We ran a calculation of Ce³⁺'s light (r2SCAN+U ΔSCF and a learned potential's force constants) on KCaI3 (Cmcm) and found that its width of each of the two Ce³⁺ emission bands at 300 K is 122 meV.

We ran a calculation of Ce³⁺'s light (r2SCAN+U ΔSCF and a learned potential's force constants) on monoclinic Y2Si4CN6 (P2_1/c) (site: Y1) and found that its width of each of the two Ce³⁺ emission bands at 300 K is 322 meV.

When monazite lanthanum phosphate is calculated with a calculation of Ce³⁺'s light (r2SCAN+U ΔSCF and a learned potential's force constants), the width of each of the two Ce³⁺ emission bands at 300 K is 296 meV.

When monoclinic Ca3Ag2Cl8 (C2/m) is calculated with a calculation of Ce³⁺'s light (PBEsol ΔSCF and a learned potential's force constants), the width of each of the two Ce³⁺ emission bands at 300 K is 192 meV.

We ran a calculation of Ce³⁺'s light (r2SCAN+U ΔSCF and a learned potential's force constants) on monoclinic TlLaP2S6 (P2_1/c) and found that its width of each of the two Ce³⁺ emission bands at 300 K is 304 meV.

When monoclinic Ba2Ca(BO3)2 (C2/m) is calculated with a calculation of Ce³⁺'s light (PBEsol ΔSCF and a learned potential's force constants), the width of each of the two Ce³⁺ emission bands at 300 K is 298 meV.